Computed values

Task: estimate the PBE+D3(BJ) result for a nanosheet of TiZrHfSe6 (space group P312, no. 149) (1-layer) (remark: doubtful: the gap is so narrow that the bands may be crossed or inverted).
Answer: computed VBM–CBM gap 0.03 eV

Q: What does PBEsol give for the (10-10) surface of hcp Ru (space group P63/mmc) (18.8 Å film)?
A: The computed VBM–CBM gap is 0.00 eV.
When bulk Ru (hexagonal, P63/mmc) is measured, the band gap is 0 eV (a metal, no gap).

Q: What does r2SCAN give for the (010) surface of MoP2 (space group Cmc2_1, no. 36) (16.7 Å slab)?
A: The computed VBM–CBM gap is 0.00 eV.
As measured, bulk MoP2 (orthorhombic Cmc21) has a band gap of 0 eV (metallic, no gap).

Task: estimate the LDA result for zincblende Si0.5Sn0.5.
Answer: computed VBM–CBM gap 0.20 eV